Simulation summary

## trigonal Ga2NP (P3m1)
GGA-PBEsol results
remark: without LO-TO splitting
maximum zone-center phonon frequency (no LO-TO splitting): 562 cm-1

## tetragonal As2Ca2Zn (I4/mmm)
GGA-PBEsol results
remark: without LO-TO splitting
maximum zone-center phonon frequency (no LO-TO splitting): 331 cm-1

## tetragonal Mo5Pt2Ta (P-4m2)
GGA-PBEsol results
remark: without LO-TO splitting
maximum zone-center phonon frequency (no LO-TO splitting): 292 cm-1

## orthorhombic CNbW (Pmn2_1)
GGA-PBEsol results
remark: without LO-TO splitting
maximum zone-center phonon frequency (no LO-TO splitting): 705 cm-1

## cuprite (cuprous oxide)
PBE+D3(BJ) results
remark: without LO-TO splitting
maximum zone-center phonon frequency (no LO-TO splitting): 639 cm-1
lab value: highest zone-centre phonon = 605 cm⁻¹ (cuprite, single crystal, infrared reflectance with Kramers-Kronig transformation)

## orthorhombic TiSiO4 (titanium orthosilicate) (Cmmm)
SevenNet-l3i5 (machine-learned potential) results
remark: without LO-TO splitting
maximum zone-center phonon frequency (no LO-TO splitting): 794 cm-1

## NaCl-type sodium bromide
GGA-PBEsol results
remark: without LO-TO splitting
maximum zone-center phonon frequency (no LO-TO splitting): 137 cm-1
lab value: NaBr (Fm-3m): highest zone-centre phonon = 135 cm⁻¹ (film, far-infrared transmission)

## hexagonal IrRu (P-6m2)
GGA-PBEsol results
remark: without LO-TO splitting
maximum zone-center phonon frequency (no LO-TO splitting): 230 cm-1